Simulation summary

Ni4SiGe3 (Pm) | DFT (LDA) | average volume per atom 12 Å3/atom
La2MnHfO6 (P4/mmm), at 6 GPa | PBE+U | net magnetic moment μ 0.5 μB/atom
Al8P3As5 (R3m), +1% biaxial strain in the (0001) plane | PET-OMAD-S (machine-learned potential) | average volume per atom 22 Å3/atom
SnSiC2 (R3m), +2.4% biaxial strain in the (0001) plane | RPBE+D3 | average volume per atom 14 Å3/atom
14H-silicon carbide, -2.4% biaxial strain in the (0001) plane | GFN1-xTB (tight binding) | energy relative to the unstrained structure 20.84 meV atom⁻¹ | average in-plane normal stress (+ tensile, − compressive) -12.77 GPa
Na2NiTiO4 (P2/m), +1.5% biaxial strain in the (100) plane | DFT-PBE | highest spin moment of any atom 1.554 μB | energy relative to the unstrained structure 3.019 meV atom⁻¹ | average in-plane normal stress (+ tensile, − compressive) 3.286 GPa
Mg4HfSnSi2N8 (P1) | DFT-PBE | average electron effective mass 0.34 m_0
Li2TaNbO6 (P4/m) | DFT-PBE (remark: without LO-TO splitting) | top zone-centre optical mode 857 cm^-1
LuYO3 (P3m1), +0.5% uniaxial strain along [11-20] | PET-OMat-S (machine-learned potential) | energy relative to the unstrained structure 0.031 meV atom⁻¹ | uniaxial stress (tension positive) 0.187 GPa
CaPbO2 (Pmma) | MACE-MPA-0 (machine-learned potential) | E_form -2.0 eV per atom
HfSn3O8 (P-42m) | DFT-r2SCAN (remark: without LO-TO splitting) | top zone-centre optical mode 736 cm^-1
ScCuTe2 (P3m1), -2% uniaxial strain along [11-20] | PET-OMat-S+D3(BJ) (machine-learned potential) | average volume per atom 25 Å3/atom
CaZn2As2 (P-3m1) | DFT-PBEsol (remark: without LO-TO splitting) | top zone-centre optical mode 214 cm^-1
tetragonal rutile tin dioxide, +2% biaxial strain in the (001) plane | rigid-ion Morse (force field) | lowest optical-branch frequency at the BZ center (negative for an imaginary mode) 167.4 cm^-1
Hf2Se3S, 2D sheet, +0.8% uniaxial strain along a shortest lattice vector | PBE0@PBE | IP 6.4 eV
Cs2Cu2TiSe4 (P42/mcm), at 1 GPa | DFT-PBEsol | average volume per atom 26 Å3/atom; vs lab value: Cs2Cu2TiSe4 (P42/mcm) at ambient pressure: volume 27.08 Å³/atom (153 K, diffraction)